Relaxed structures from a DFT study of La on In's site in InAs (F-43m); neutral

They can include metastable forms, forms that only their symmetry keeps from distorting, and reference structures, such as a clean host or a free molecule. Many lattices were held, and may come from another functional.

A supercell with the defect (32 As, 31 In and 1 La atoms), relaxed in r2SCAN:
64
Lattice="0 12.2627 0 -12.2627 0 0 0 0 12.2627" pbc="T T T"
In -9.153 3.098 0.013
In -6.131 6.119 0
In 0 6.119 0
In -3.113 9.138 0.012
In -6.131 12.25 0
La 0 12.245 0
As -4.594 1.519 1.531
As -7.639 4.613 1.546
As -1.532 4.581 1.531
As -4.626 7.626 1.547
As -10.731 7.656 1.532
As -7.669 10.718 1.532
As -10.603 1.646 1.66
As -1.662 10.587 1.662
In -9.151 0.002 3.112
In -12.249 3.098 3.11
In -6.124 3.054 3.063
In -9.198 6.127 3.065
In -3.065 6.112 3.065
In -0.013 9.138 3.113
In -6.138 9.187 3.066
In -3.111 12.238 3.111
As -7.638 1.537 4.624
As -1.531 1.519 4.594
As -10.717 4.612 4.623
As -4.599 4.586 4.598
As -1.548 7.625 4.626
As -7.664 7.651 4.599
As -10.73 10.718 4.594
As -4.625 10.706 4.625
In -9.2 3.054 6.139
In -3.063 3.054 6.124
In -6.132 6.118 6.131
In 0 6.119 6.131
In -9.196 9.187 6.124
In -3.067 9.186 6.138
In 0 12.25 6.131
In -6.131 12.253 6.131
As -4.625 1.537 7.638
As -1.546 4.613 7.639
As -10.715 7.625 7.637
As -7.637 10.706 7.637
As -10.731 1.519 7.669
As -7.664 4.586 7.664
As -4.599 7.651 7.663
As -1.533 10.718 7.668
In -12.25 9.138 9.149
In -3.113 0.002 9.15
In -6.139 3.054 9.2
In -0.014 3.098 9.153
In -9.198 6.112 9.198
In -3.065 6.127 9.197
In -6.125 9.186 9.196
In -9.152 12.237 9.152
As -1.66 1.646 10.603
As -10.601 10.587 10.6
As -7.669 1.519 10.731
As -10.731 4.581 10.731
As -4.624 4.613 10.717
As -7.637 7.625 10.715
As -1.532 7.656 10.731
As -4.594 10.718 10.73
In -3.11 3.098 12.249
In -9.15 9.138 12.25

A supercell with the defect (108 As, 107 In and 1 La atoms), relaxed in r2SCAN:
216
Lattice="0 18.3941 0 -18.3941 0 0 0 0 18.3941" pbc="T T T"
In -12.265 0 0
In -6.128 0 0
La 0 0 0
In -15.274 3.12 0.017
In -9.197 3.068 0
In 0 6.129 0
In -6.158 6.159 0.004
In -15.326 9.197 0
In -9.197 9.197 0
In -3.068 9.197 0
In -12.235 12.236 0.004
In 0 12.266 0
In -9.197 15.326 0
In -3.12 15.274 0.017
As -10.73 1.532 1.532
As -4.593 1.533 1.533
As -13.752 4.642 1.543
As -7.666 4.599 1.535
As -1.533 4.593 1.533
As -16.862 7.665 1.532
As -10.718 7.676 1.542
As -4.6 7.666 1.535
As -13.795 10.728 1.535
As -7.676 10.718 1.542
As -1.532 10.729 1.532
As -16.861 13.801 1.533
As -10.728 13.794 1.535
As -4.643 13.752 1.543
As -13.801 16.861 1.533
As -7.665 16.862 1.532
As -16.728 1.666 1.667
As -1.667 16.728 1.667
In -15.274 0.017 3.12
In -9.197 0 3.068
In -18.377 3.12 3.12
In -12.253 3.069 3.069
In -6.129 3.064 3.064
In -15.325 6.141 3.069
In -9.194 6.132 3.07
In -3.064 6.13 3.064
In -12.263 9.2 3.07
In -6.131 9.195 3.07
In 0 9.197 3.068
In -15.33 12.265 3.064
In -9.199 12.263 3.07
In -3.069 12.253 3.069
In -12.264 15.33 3.064
In -6.141 15.326 3.069
In -0.017 15.274 3.12
In -3.12 18.377 3.12
As -13.752 1.543 4.643
As -7.666 1.535 4.6
As -1.533 1.533 4.594
As -16.851 4.642 4.643
As -10.727 4.603 4.603
As -4.598 4.598 4.598
As -13.791 7.668 4.603
As -7.664 7.664 4.602
As -1.535 7.666 4.6
As -16.859 10.728 4.6
As -10.73 10.73 4.602
As -4.603 10.726 4.603
As -13.796 13.796 4.598
As -7.668 13.791 4.603
As -1.543 13.752 4.643
As -16.861 16.861 4.594
As -10.728 16.859 4.6
As -4.643 16.851 4.643
In 0 0 6.128
In -15.325 3.069 6.141
In -9.194 3.07 6.131
In -3.064 3.064 6.129
In -12.261 6.134 6.133
In -6.131 6.131 6.131
In -15.324 9.2 6.131
In -9.197 9.197 6.132
In -3.07 9.195 6.131
In -12.263 12.263 6.131
In -6.133 12.261 6.133
In -15.33 15.33 6.129
In -9.199 15.324 6.131
In -3.069 15.326 6.141
In -6.158 0.005 6.158
In -0.004 6.159 6.158
In -18.39 12.236 6.158
In -12.235 18.39 6.158
As -16.862 1.532 7.665
As -10.718 1.542 7.676
As -4.6 1.535 7.666
As -13.791 4.603 7.668
As -7.664 4.602 7.664
As -1.535 4.599 7.666
As -16.852 7.676 7.676
As -10.729 7.665 7.666
As -4.602 7.664 7.664
As -13.793 10.73 7.664
As -7.665 10.729 7.666
As -1.542 10.718 7.676
As -16.859 13.794 7.666
As -10.73 13.792 7.664
As -4.603 13.791 7.668
As -13.795 16.859 7.666
As -7.676 16.852 7.676
As -1.532 16.862 7.665
In -15.326 0 9.197
In -9.197 0 9.197
In -3.068 0 9.197
In -12.263 3.07 9.199
In -6.131 3.07 9.194
In 0 3.068 9.197
In -15.324 6.132 9.199
In -9.197 6.133 9.197
In -3.07 6.132 9.194
In -12.261 9.197 9.197
In -6.132 9.197 9.197
In 0 9.197 9.197
In -15.324 12.263 9.194
In -9.197 12.262 9.197
In -3.07 12.263 9.199
In -12.263 15.324 9.194
In -6.131 15.324 9.199
In 0 15.326 9.197
As -13.795 1.535 10.728
As -7.676 1.542 10.718
As -1.532 1.532 10.73
As -16.859 4.599 10.728
As -10.73 4.602 10.73
As -4.603 4.603 10.727
As -13.793 7.664 10.73
As -7.665 7.665 10.729
As -1.542 7.676 10.718
As -16.852 10.718 10.718
As -10.729 10.729 10.729
As -4.602 10.73 10.73
As -13.791 13.791 10.727
As -7.664 13.792 10.73
As -1.535 13.794 10.728
As -16.862 16.862 10.73
As -10.718 16.852 10.718
As -4.6 16.859 10.728
In -12.235 0.005 12.235
In -18.39 6.159 12.235
In -0.004 12.236 12.235
In -6.158 18.39 12.235
In 0 0 12.265
In -15.33 3.064 12.264
In -9.199 3.07 12.263
In -3.069 3.069 12.253
In -12.263 6.131 12.263
In -6.133 6.134 12.261
In -15.324 9.195 12.263
In -9.197 9.197 12.261
In -3.07 9.2 12.263
In -12.261 12.261 12.261
In -6.131 12.263 12.263
In -15.325 15.326 12.253
In -9.194 15.324 12.263
In -3.064 15.33 12.264
As -16.861 1.533 13.801
As -10.728 1.535 13.795
As -4.643 1.543 13.752
As -13.796 4.598 13.796
As -7.668 4.603 13.791
As -1.543 4.642 13.752
As -16.859 7.666 13.795
As -10.73 7.664 13.793
As -4.603 7.668 13.791
As -13.791 10.726 13.791
As -7.664 10.73 13.793
As -1.535 10.728 13.795
As -16.851 13.752 13.752
As -10.727 13.791 13.791
As -4.598 13.796 13.796
As -13.752 16.851 13.752
As -7.666 16.859 13.795
As -1.533 16.861 13.801
In -9.197 0 15.326
In -3.12 0.017 15.274
In -12.264 3.064 15.33
In -6.141 3.069 15.325
In -0.017 3.12 15.274
In -15.33 6.13 15.33
In -9.199 6.132 15.324
In -3.069 6.141 15.325
In -12.263 9.195 15.324
In -6.131 9.2 15.324
In 0 9.197 15.326
In -15.325 12.253 15.325
In -9.194 12.263 15.324
In -3.064 12.265 15.33
In -18.377 15.274 15.274
In -12.253 15.326 15.325
In -6.129 15.33 15.33
In -15.274 18.377 15.274
As -1.667 1.666 16.728
As -16.728 16.728 16.728
As -13.801 1.533 16.861
As -7.665 1.532 16.862
As -16.861 4.593 16.861
As -10.728 4.599 16.859
As -4.643 4.642 16.851
As -13.795 7.666 16.859
As -7.676 7.676 16.852
As -1.532 7.665 16.862
As -16.862 10.729 16.862
As -10.718 10.718 16.852
As -4.6 10.728 16.859
As -13.752 13.752 16.851
As -7.666 13.794 16.859
As -1.533 13.801 16.861
As -10.73 16.862 16.862
As -4.593 16.861 16.861
In -3.12 3.12 18.377
In -12.235 6.159 18.39
In -6.158 12.236 18.39
In -15.274 15.274 18.377

A supercell with the defect (32 As, 31 In and 1 La atoms), relaxed in HSE06 with r2SCAN's correction to the forces for the k-mesh:
64
Lattice="0 12.2189 0 -12.2189 0 0 0 0 12.2189" pbc="T T T"
In -9.119 3.099 0.013
In -6.11 6.109 0.001
In -0.001 6.108 0.001
In -3.101 9.117 0.011
In -6.11 12.216 0.001
La 0 12.217 0
As -4.578 1.526 1.526
As -7.611 4.608 1.539
As -1.527 4.578 1.526
As -10.692 7.64 1.526
As -4.607 7.612 1.54
As -7.64 10.691 1.527
As -10.559 1.658 1.659
As -1.658 10.56 1.658
In -9.118 0.011 3.102
In -12.208 3.1 3.101
In -6.104 3.054 3.053
In -9.165 6.115 3.055
In -3.055 6.102 3.055
In -0.012 9.117 3.101
In -6.116 9.164 3.056
In -3.101 12.206 3.101
As -7.61 1.542 4.607
As -1.525 1.526 4.578
As -10.678 4.608 4.607
As -4.581 4.582 4.581
As -7.635 7.636 4.582
As -1.54 7.611 4.607
As -10.691 10.691 4.578
As -4.607 10.68 4.607
In -6.11 0.001 6.11
In -9.167 3.054 6.117
In -3.053 3.054 6.103
In -6.11 6.107 6.11
In -0.001 6.109 6.11
In -9.164 9.163 6.103
In -3.056 9.164 6.116
In 0 12.216 6.111
As -10.692 1.526 7.641
As -4.607 1.543 7.61
As -7.636 4.581 7.636
As -1.539 4.608 7.611
As -10.677 7.611 7.61
As -4.582 7.636 7.635
As -7.61 10.679 7.61
As -1.527 10.691 7.64
In -3.102 0.011 9.118
In -0.013 3.099 9.12
In -12.208 9.116 9.118
In -9.118 12.205 9.119
In -6.117 3.054 9.167
In -9.165 6.101 9.166
In -3.055 6.115 9.164
In -6.104 9.163 9.164
As -1.659 1.658 10.56
As -10.559 10.559 10.559
As -7.64 1.526 10.692
As -10.692 4.578 10.692
As -4.607 4.609 10.678
As -7.61 7.611 10.677
As -1.526 7.64 10.691
As -4.578 10.692 10.691
In -3.102 3.099 12.208
In -9.119 9.116 12.208

A supercell with the defect (32 As, 31 In and 1 La atoms), relaxed in PBEsol with r2SCAN's correction to the forces for the k-mesh:
64
Lattice="0 12.2452 0 -12.2452 0 0 0 0 12.2452" pbc="T T T"
In -6.123 -0.001 0.001
La -0.001 -0.001 0.001
In -9.14 3.105 0.013
In -6.123 6.122 0.001
In -0.001 6.122 0.001
In -3.106 9.139 0.013
As -4.586 1.53 1.529
As -7.627 4.618 1.544
As -1.529 4.587 1.529
As -4.617 7.628 1.544
As -10.716 7.659 1.529
As -7.658 10.717 1.529
As -10.593 1.652 1.651
As -1.651 10.594 1.651
In -9.14 0.012 3.106
In -12.233 3.105 3.106
In -6.115 3.059 3.06
In -9.186 6.13 3.06
In -3.06 6.114 3.06
In -0.013 9.139 3.106
In -6.131 9.185 3.06
In -3.106 12.232 3.106
As -7.627 1.545 4.617
As -1.529 1.53 4.586
As -10.7 4.618 4.617
As -4.592 4.593 4.592
As -1.544 7.628 4.617
As -7.653 7.654 4.592
As -10.716 10.717 4.586
As -4.617 10.701 4.617
In -6.123 -0.001 6.123
In -0.001 -0.001 6.123
In -9.186 3.059 6.131
In -3.06 3.059 6.115
In -6.123 6.122 6.123
In -0.001 6.122 6.123
In -9.186 9.185 6.115
In -3.06 9.185 6.131
As -4.617 1.545 7.627
As -1.544 4.618 7.627
As -10.7 7.628 7.627
As -7.627 10.701 7.627
As -10.716 1.53 7.658
As -7.653 4.593 7.653
As -4.592 7.654 7.653
As -1.529 10.717 7.658
In -3.106 0.012 9.14
In -0.013 3.105 9.14
In -12.233 9.139 9.14
In -9.14 12.232 9.14
In -6.131 3.059 9.186
In -9.186 6.114 9.186
In -3.06 6.13 9.186
In -6.115 9.185 9.186
As -1.651 1.652 10.593
As -10.593 10.594 10.593
As -7.658 1.53 10.716
As -10.716 4.587 10.716
As -4.617 4.618 10.7
As -7.627 7.628 10.7
As -1.529 7.659 10.716
As -4.586 10.717 10.716
In -3.106 3.105 12.233
In -9.14 9.139 12.233
